wurtzite GaP, +1.5% isotropic strain within the (11-20) plane
functional: GGA-PBEsol
remark: without LO-TO splitting
highest Γ-point phonon frequency: 352 cm-1
observed: unstrained GaP (zinc blende, F-43m): highest zone-centre phonon 367.3 cm⁻¹ (300 K, Raman scattering)

HfSe (hafnium selenide) in P-6m2
functional: MS-PBEl
calculated E_gap: 0.00 eV

intermetallic RuNiGaAl in Pmmm
functional: r2SCAN+rVV10
formation energy from the elements: -0.60 eV per atom

intermetallic AlNb₂W₃ in P2/m
functional: r2SCAN meta-GGA
electronic density of states near the Fermi level (within about 0.4 eV): 0.660 states/eV per atom
highest phonon frequency at q = 0 for the cell used in the calculation: 334.5 cm-1

intermetallic CaZrIr₂ in P4/mmm, -4.5% isotropic strain within the (001) plane
functional: r2SCAN meta-GGA
total energy per atom referenced to zero strain: 59.65 meV/atom
mean in-plane stress (negative in compression): -11.41 GPa

Ruddlesden-Popper Ba₂SnO₄, -1% uniaxial strain parallel to [001]
functional: HSE06 hybrid DFT
cell parameter a: 4.167 Å
c-axis length: 13.13 Å
ρ: 6.662 g cm⁻³
average nearest-neighbor distance: 2.217 Å
minimum first-shell coordination distance d_min of O: 2.050 Å
maximum first-shell bond length around oxygen: 2.084 Å
observed: Ba2SnO4 (I4/mmm): density 6.4 g/cm³ (nanostructure, experimental, nanocrystalline powder, hydrostatic in toluene); unstrained Ba2SnO4 (I4/mmm): a = 4.146, c = 13.29 Å (powder X-ray diffraction)

Cu2SnTe3 in Imm2, +0.8% biaxial strain in the (001) plane
functional: PET-MAD-S 1.6 (machine-learned potential)
lowest zone-centre optic mode frequency (negative when imaginary): 48.27 cm-1

Ba₂CaSrNb₂O₉ in P-3m1
functional: r2SCAN+D3(BJ)
remark: doubtful: the cell and its end members may not have kept one structure
enthalpy of mixing ΔH_mix from the P-3m1 end members Ba₃SrNb₂O₉ and Ca₃SrNb₂O₉: 21.12 meV/atom

CaGa₂TiO₆ (calcium gallium titanium oxide) in R3
functional: MS-PBEl
average volume per atom: 11.0 A^3/atom

high-pressure clinoenstatite (MgSiO₃) in C2/c, ε_biax = -2.25% in the (001) plane, all other strains zero
functional: HSE06 hybrid DFT
average nearest-neighbor distance: 1.686 Å
minimum first-shell coordination distance d_min of O: 1.577 Å
maximum first-shell bond length around oxygen: 1.672 Å

beta-GaS in P6₃/mmc, initial space group P63/mmc
functional: HSE06+D3(BJ)
remark: doubtful: it includes the strain energy of another functional's geometry
relative energy E_rel (reference: R-3m structure): -5.73 meV/atom

TiNbRuAl5 in P4/mmm
functional: HSE06 hybrid DFT
electronic density of states near the Fermi level (within about 0.2 eV): 0.480 states/eV per atom